First-principles data

compound & space group & case & method & remark & result & measured \\
\hline
BaHgZn2Ga & Imm2 & at 2 GPa & MACE-MPA-0 (machine-learned potential) & without LO-TO splitting & highest-frequency Γ mode without LO–TO splitting 147 cm-1 & - \\
HfNiPb & F-43m & - & r²SCAN & - & heat of formation -0.41 eV/atom & - \\
NaBiSTe & R3m & - & r²SCAN & - & CBM effective mass 0.20 m_e & - \\
ordered Sc0.2Al0.8N & I-4m2 & - & PBEsol & - & CBM effective mass 0.45 m_e & - \\
Zn3CdAs4O14 & P1 & - & PBEsol & - & volume per atom 12.3 A^3/atom & - \\
RuAl2 & I4/mmm & - & r²SCAN & - & cell parameter a 3.123 Å; c-axis lattice parameter 8.441 Å; crystallographic density Dx 6.255 g/cm³; mean NN distance 2.584 Å; minimum first-shell distance around Al 2.584 Å; distance from Al to its farthest first-shell neighbor 3.123 Å & RuAl2 (Fddd): density 6.206 g/cm³ (X-ray) \\
PtTeO4 & I-4 & - & M06-SX & - & calculated Eg 2.07 eV & - \\
beta-WB & Cmcm & ε = +1% along [001], all other strain components zero & PET-MAD-S 1.6 (machine-learned potential) & without LO-TO splitting & highest-frequency Γ mode without LO–TO splitting 632 cm-1 & - \\
SnHgS2 & P3m1 & - & PBEsol & doubtful: the gap is so narrow that the bands may be inverted & harmonic mean of the directional hole effective masses 0.457 m_e & - \\
HfMo2O8 & P-3m1 & - & PBEsol & - & CBM effective mass 0.84 m_e & - \\
TaIrAuNi & I-4m2 & - & r²SCAN & - & density of states N(E) averaged over approximately EF ± 0.2 eV 0.423 states/eV per atom; average band velocity magnitude at EF 4.754 10⁵ m/s & - \\
Zr2Cu2Ag2InAl & P-4m2 & using the Zr2Pd2Ag2InAl cell parameters & HSE06 & doubtful: the k-mesh, or the interpolation on it, may be too coarse & density of states N(E) averaged over approximately EF ± 0.2 eV 0.326 states/eV per atom & - \\
α-Ti & P63/mmc & under uniaxial strain of -0.8% in the [1-100] direction & r²SCAN & - & density of states N(E) averaged over approximately EF ± 0.2 eV 0.935 states/eV per atom; average band velocity magnitude at EF 3.095 10⁵ m/s; free-carrier plasma energy averaged over all directions 3.898 eV; direction-averaged ρλ 12.11 10⁻¹⁶ Ω m²; strain energy per atom 0.548 meV per atom; axial stress under uniaxial loading (tensile positive) -1.175 GPa & unstrained Ti (P63/mmc): plasma energy 2.52 eV (Drude fit by eye to infrared optical constants) \\
Ti2AlC & R3m & - & vdW-DF3-opt2 & - & calculated Eg 0.00 eV & Ti2AlC (MAX phase, P63/mmc): band gap 0 eV (a metal, no gap) \\
RhNiAl2 & Cm & - & r²SCAN & - & electron-phonon resistivity at 300 K 12.6 uOhm cm & - \\
V3MoSi2 & Cmmm & - & r2SCAN+SOC & - & density of states N(E) averaged over approximately EF ± 0.2 eV 0.778 states/eV per atom & - \\
CaNi4O8 & R-3m & -1% uniaxial strain along [0001] & rev-vdW-DF2+U & - & max. atomic spin moment ms 1.730 μ_B & - \\
MnP-type NiSi & Pnma & +4.5% biaxial strain in the (001) plane & BEEF-vdW & - & volume per atom 12.8 A^3/atom & unstrained NiSi (Pnma): volume 12.09 Å³/atom (diffraction) \\
WZn7 & Fm-3m & - & PET-OMat-S (machine-learned potential) & - & polycrystalline shear modulus in the Voigt-Reuss-Hill approximation 55.82 GPa; aggregate Young's modulus Y (VRH) 144.5 GPa; elastic constant C11 167.3 GPa; elastic constant C12 92.11 GPa; elastic constant C44 72.73 GPa; Hill-averaged Poisson ratio 0.294 & - \\
KBaSb & F-43m & - & PBEsol+D3(BJ) & - & lowest Γ-point phonon frequency excluding acoustic modes (imaginary reported as negative) 102.1 cm-1 & - \\
ZrNbSb & I4/mmm & (100) in-plane biaxial strain of +2% & r²SCAN & - & volume per atom 21.4 A^3/atom & - \\
MgSi2 & R-3m & using the MgGe2 cell parameters & TM & - & density of states N(E) averaged over approximately EF ± 0.2 eV 0.284 states/eV per atom; average band velocity magnitude at EF 7.076 10⁵ m/s & - \\
CdSn2Te2Se & C2 & - & PBEsol & - & volume per atom 28.1 A^3/atom & - \\
ZrRhPdCu & Pmmm & using the ZrRhPdAu cell parameters & LDA & - & density of states N(E) averaged over approximately EF ± 0.2 eV 0.283 states/eV per atom; average band velocity magnitude at EF 3.181 10⁵ m/s & - \\
CaRhZn5 & P4/mmm & - & r²SCAN & - & heat of formation -0.18 eV/atom & - \\
H3SBr & R3m & under uniaxial strain of +3% in the [1-100] direction & rVV10 & without LO-TO splitting & highest-frequency Γ mode without LO–TO splitting 2124 cm-1 & - \\
21R-SiC & R3m & ε = +3.6% along [1-100], all other strain components zero & HSE06 & - & calculated smallest valence-to-conduction band gap at the same k-point 3.825 eV & unstrained SiC (cubic, F-43m): smallest direct gap 6.0 eV (300 K) \\
MgCdZn3Te5 & R3m & - & MACE-MPA-0+D3(BJ) (machine-learned potential) & - & B0 47 GPa & - \\
Cs2LiAlCl6 & Fm-3m & at 0.5 GPa & r2SCAN+D4 & - & volume per atom 24.9 A^3/atom & - \\
RbHS & Cmcm & (001) in-plane biaxial strain of -1% & r2SCAN+D3(BJ) & - & volume per atom 24.8 A^3/atom & - \\
W2MnRu & Fm-3m & - & r²SCAN & - & density of states N(E) averaged over approximately EF ± 0.2 eV 0.982 states/eV per atom; spin polarisation of the electronic states near the Fermi level 20.87 %; max. atomic spin moment ms 2.443 μ_B & - \\
Hg2MgSeTe2 & Imm2 & at 3 GPa & PBEsol+D3(BJ) & - & volume per atom 29.0 A^3/atom & - \\